{"compound": "CdBe4Te5", "space_group": "I-4m2", "system": "(100) surface, ending in CdBe4Te5 over CdBe4Te5, from the bulk band edges", "method": "r2SCAN+rVV10", "E_vac − E_VBM [eV]": 5.25}
{"compound": "RuSbTe", "space_group": "P21", "system": "(001) surface plane, outermost layer Sb, subsurface Te, from the bulk band edges", "method": "r2SCAN", "E_vac − E_VBM [eV]": 5.03}
{"compound": "wurtz-stannite AgCd2GaS4", "system": "(100) surface plane, outermost layer AgGaS2, subsurface S, from the bulk band edges", "method": "HSE06", "E_vac − E_VBM [eV]": 6.62}
{"compound": "RbAu", "space_group": "Pm-3m", "system": "(211) surface plane, outermost layer RbAu, subsurface RbAu, from the bulk band edges", "method": "r2SCAN", "E_vac − E_VBM [eV]": 3.19}
{"compound": "Pb2Ti3O8", "space_group": "C2/m", "system": "(110) surface plane, outermost layer O, subsurface O and Pb, from the bulk band edges", "method": "r2SCAN+rVV10", "E_vac − E_VBM [eV]": 5.12}
{"compound": "Zn2Ge3O8", "space_group": "C2/m", "system": "(100) surface, ending in Zn over 4 O, from the bulk band edges", "method": "r2SCAN", "E_vac − E_VBM [eV]": 6.56}
{"compound": "CaSnO3", "space_group": "Imma", "system": "(101) surface plane, outermost layer O, subsurface Sn2O2, from the bulk band edges", "method": "r2SCAN", "E_vac − E_VBM [eV]": 6.23, "experiment": "CaSnO3 (Pnma): ionisation energy = 8.305 eV (film, 12 nm, in situ UPS)"}
{"compound": "GdCuO2", "space_group": "R-3m", "system": "(11-20) surface, ending in GdCuO2 over GdCuO2, from the bulk band edges", "method": "HSE06", "E_vac − E_VBM [eV]": 4.80}